Calculated properties

* cubic HfMoCo4 [F-43m]: SevenNet-l3i5 (machine-learned potential) volume 13 Å³/atom
* tetragonal Pb2FeHgO4 [P4/mmm]: DFT-PBEsol volume 17 Å³/atom
* hexagonal Ni3Si2 [P-6m2]: DFT-PBEsol density of states within about 0.2 eV of the Fermi level 0.426 states/eV per atom
* ScAl3N4 [P-43m], on the lattice of GaAl3N4: hybrid DFT (HSE06) calculated smallest direct gap 5.117 eV
* orthorhombic SnSi3Ge4 [Pmm2], +2% biaxial strain in the (001) plane: DFT-PBE lattice constant a 4.145 Å, lattice constant b 8.309 Å, lattice constant c 5.660 Å, density 4.204 g/cm³, mean distance to the nearest neighbour 2.477 Å, shortest distance from Sn to its first shell of neighbours 2.628 Å
* trigonal CaZn2N2 [P-3m1]: PET-MAD-S 1.6 (machine-learned potential) energy of formation -0.6 eV/atom
* BiSb3Te6, 2D sheet, +3% biaxial strain in its plane: HSE06@PBE electron affinity 4.5 eV
* monoclinic CdPbO2 [P21/m]: DFT-PBEsol volume 19 Å³/atom
* trigonal Pb2Si6CGe7 [P3m1], at 1.5 GPa: DFT (r2SCAN) volume 22 Å³/atom
* monoclinic LaLuTa2O8 [P2]: DFT-PBEsol energy of formation -3.3 eV/atom
* trigonal InGa3TeSe3 [P3m1]: HSE03 calculated band gap 0.8 eV
* rutile molybdenum dioxide [P42/mnm]: DFT-PBEsol (remark: doubtful: the cells may be in different spin or electronic states, so their differences needn't come from the stated change) volume 11 Å³/atom; vs experimental value: volume 11.02 Å³/atom (diffraction)
* Sn2SSe3, 2D sheet: MS2 (remark: doubtful) electron affinity 5.0 eV
* trigonal In6Sb5N [P31m], -1.2% biaxial strain in the (0001) plane: DFT (r2SCAN) strain normal to the (0001) plane 0.627 %
* rhombohedral chromium sesquisulfide (Cr2S3) [R-3]: AM05 (remark: doubtful: it includes the strain energy of another functional's geometry) energy of formation -0.6 eV/atom; vs experimental value: Cr2S3 (phase not stated): formation enthalpy -110 kcal/mol (298 K)
* hexagonal SnSiGe2 [P63mc], -0.8% biaxial strain in the (0001) plane: MACE-MPA-0 (machine-learned potential) volume 25 Å³/atom